First-principles data

- CdMg₃O₆Zn₂ (space group #8): HSE06@PBE calculated band gap 3.1 eV
- TaW7N8 (space group Fmm2): DFT (PBEsol) DOS near E_F (about ±0.4 eV) 0.468 states/eV per atom
- karelianite (vanadium sesquioxide): r2SCAN meta-GGA (remark: doubtful: the cells may be in different spin or electronic states, so their differences needn't come from the stated change) net magnetic moment μ 0.5 μ_B/atom
- Ge₂HfO₈Zr (space group #82): HSE06@PBE calculated band gap 6.1 eV
- Al₃O₈ScZn₂ (space group #166): MACE-MPA-0 (machine-learned potential) E_f -2.8 eV atom⁻¹
- CuAlTe₂ (copper aluminum ditelluride) (space group #166): DFT (PBEsol) DOS near E_F (about ±0.2 eV) 0.474 states/eV per atom, mean magnitude of the group velocity on the Fermi surface 5.634 10⁵ m/s
- BiTaO4 (space group I41/a): DFT (PBE) mean atomic volume 14 Å³ per atom [measured: BiTaO4 (Pnna): volume 13.72 Å³/atom (diffraction)]
- HfSi₂Ti (space group #26), (001) in-plane biaxial strain of -1%: DFT (PBE) mean atomic volume 16 Å³ per atom
- YCl₃ (yttrium chloride) (space group #176), under 1 GPa: vdW-DF-C09 (remark: doubtful) hole conductivity effective mass (directional harmonic mean) 2.148 mₑ
- Al₂As₂Ga₂PSb (space group #39): PET-OMat-S (machine-learned potential) longitudinal sound velocity v_l (polycrystalline) 5.126 km/s, shear sound speed (polycrystalline) 2.974 km/s, θ_D from elastic constants 338.8 K
- Na₂O₆SnTe (space group #148): DFT (PBEsol) (remark: doubtful) mean electronic dielectric constant ε_∞ 4.424
- Cd₄HgS₅ (space group #186): Stillinger-Weber (force field) bulk elastic modulus 62 GPa